We ran HSE06 on CaCr2HK3O8 [C2/m] and found that its calculated bandgap energy is 2.47 eV.
We ran r²SCAN on GaHfRu [P-62m] and found that its calculated bandgap energy is 0.00 eV.
When PbMn2OsO8 [Cmmm] is calculated with HSE06, the calculated bandgap energy is 0.00 eV.
When MgO20P4V4 [P-1] is calculated with HSE06, the calculated bandgap energy is 1.66 eV.
We ran r²SCAN on Pd12Pt3Ru [P4/mmm] and found that its calculated bandgap energy is 0.00 eV.
We ran HSE06 on RbGeAs [R3m] and found that its calculated bandgap energy is 0.69 eV.
We ran HSE06 on Ra2CuO2Br [R-3m] and found that its calculated bandgap energy is 3.50 eV.
We ran HSE06 on C2H2O4 [Pbca] and found that its calculated bandgap energy is 4.96 eV.
When CsRa2Ni2F9 [R3m] is calculated with HSE06, the calculated bandgap energy is 6.37 eV.
When CeZnAsN [R-3m] is calculated with HSE06, the calculated bandgap energy is 0.84 eV.
We ran HSE06 on N3PSm [C2/c] (remark: 4f levels left out) and found that its calculated bandgap energy is 2.14 eV.
When Na3O6Sr2U [C2/m] is calculated with HSE06, the calculated bandgap energy is 3.98 eV.
We ran HSE06 on C12H34Gd2N2O26P4 [P-1] and found that its calculated bandgap energy is 5.56 eV.
We ran r²SCAN on Ba2CuPt6Si [R-3m] and found that its calculated bandgap energy is 0.00 eV.
When CaCs2H6Ru [P-3m1] is calculated with r²SCAN, the calculated bandgap energy is 1.57 eV.
When CoO9Sb2Sr3 [C2/m] is calculated with HSE06, the calculated bandgap energy is 2.32 eV.
We ran HSE06 on CaMg6O8V [P4/mmm] and found that its calculated bandgap energy is 2.91 eV.
We ran r²SCAN on TiMo3As4 [Pm] and found that its calculated bandgap energy is 0.00 eV.
We ran HSE06 on CeCs2Na2O4 [C2/m] and found that its calculated bandgap energy is 4.10 eV.
In experiments on Ba2CoO6W (Fm-3m), the optical gap is 2.6 eV (single crystal, surface photovoltage at room temperature). We ran GW (G0W0@r2SCAN) on double perovskite Ba2CoO6W and found that its calculated bandgap energy is 2.36 eV.
We ran r²SCAN on Al2NiPd8 [Immm] and found that its calculated bandgap energy is 0.00 eV.
When O4PaPu [R-3m] is calculated with r2SCAN+U, the calculated bandgap energy is 0.95 eV.
We ran HSE06 on NbO8Te2Y [Cmce] and found that its calculated bandgap energy is 4.01 eV.
We ran r2SCAN+rVV10 on C14H13NO2 [P-1] and found that its calculated bandgap energy is 2.36 eV.